Within DD-r²SCANH, NaLi$_{3}$Cl$_{4}$ (sodium lithium chloride) (Pm$\bar{3}$m) is found to have a calculated energy band gap of 9.3 eV.
the Eu-Zn compound EuZn$_{5}$ (P6/mmm) was studied in r²SCAN, where its cell volume per atom equals 18 A^3/atom. As measured, it has a volume of 18.42 Å³/atom (diffraction).
Within GGA-PBE, LaTaSiO$_{6}$ (P$\bar{1}$) (ISPIN = 1) is found to have a formation energy of -3.1 eV per atom.
Within r²SCAN+U, tetragonal Sr$_{2}$FeOsO$_{6}$ is found to have a magnetic moment of 0.0 μB/atom.
NaOH (sodium hydroxide) (Pnma) was studied in GGA-PBE, where its cell volume per atom equals 13 A^3/atom. When NaOH (P21/m) is measured, the volume is 10.98 Å³/atom (diffraction).
Within PBEsol+DMFT at 600 K with U = 7.3 eV, BeMnF$_{4}$ (beryllium manganese fluoride) (I4$_{1}$/amd) (u: 7.3, double counting: following, kelvin: 600) is found to have a minimum of the magnetic-ion character at the VBM and at the CBM (DMFT, 0 if gapless or if the gap is set by a wide band) of 0.0 %.
TlScTe$_{2}$ (thallium scandium telluride) (R$\bar{3}$m) was studied in r²SCAN+rVV10, where its crystal density equals 6.70 g/cm^3 and its energy relative to competing phases equals -59 meV atom⁻¹.
Within GGA-PBE, KSnAs (P63mc) is found to have a cell volume per atom of 33 A^3/atom. Experiment gives KSnAs (P63mc) a volume of 31.13 Å³/atom (diffraction).
CrVO$_{3}$ (chromium vanadium oxide) (C2/c) was studied in GGA-PBE, where its largest atomic magnetic moment equals 2.56 Bohr magnetons, its J$_{s}$ equals 1.05 T, its magnitude of the spin polarization at the Fermi level equals 100 % and its energy of the lowest non-ferromagnetic order relative to the ferromagnetic state equals 8 meV per magnetic atom.
Within r²SCAN, Sc$_{2}$Ni$_{2}$Ge (scandium nickel germanide) (I4/mmm) is found to have a crystal density of 5.53 g/cm^3, an energy relative to competing phases of 382 meV atom⁻¹, a cohesive energy per atom of 4.58 eV per atom and a density of states at the Fermi level of 0.69 per eV per atom.
BaPtSi (barium platinum silicide) (P$\bar{6}$m2) was studied in r²SCAN, where its magnetic moment equals 0.0 μB/atom.
BaPd3Pb2 (P6mm) was studied in r²SCAN, where its formation energy equals -0.5 eV per atom.
Within r²SCAN+U, Li2MnF5 (C2/c) is found to have a crystal density of 3.24 g/cm^3 and an energy relative to competing phases of -1 meV atom⁻¹.
Within r²SCAN, Ga$_{2}$CrReO$_{8}$ (gallium chromium rhenium oxide) (Cmmm) is found to have a crystal density of 6.76 g/cm^3 and a cohesive energy per atom of 5.23 eV per atom.
B$_{2}$S$_{2}$O$_{9}$ (C2) was studied in r²SCAN+rVV10, where its crystal density equals 2.81 g/cm^3, its energy relative to competing phases equals -56 meV atom⁻¹ and its cohesive energy per atom equals 5.20 eV per atom.
Within r²SCAN, K2VCoAs2 (P-4m2) is found to have a largest atomic magnetic moment of 1.86 Bohr magnetons, a J$_{s}$ of 0.05 T, a magnitude of the spin polarization at the Fermi level of 69 % and an energy of the lowest non-ferromagnetic order relative to the ferromagnetic state of -55 meV per magnetic atom.